First-principles data

KTl3F4 (#129) | DD-RSH-CAM with spin-orbit coupling | theoretical bandgap 4.81 eV
AgCd2InS4 (P2/m) | HSE06+D3 | theoretical bandgap 1.20 eV
ZnGaGeN3 (#9) | HSE | theoretical bandgap 3.24 eV; vs observed: ZnGaGeN3 (alloy, P63mc): band gap 3.03 eV (diffuse reflectance)
As4S4 (#15) | DD-RSH-CAM with spin-orbit coupling | theoretical bandgap 2.77 eV; vs observed: As4S4 (realgar, P21/c): band gap 2.5 eV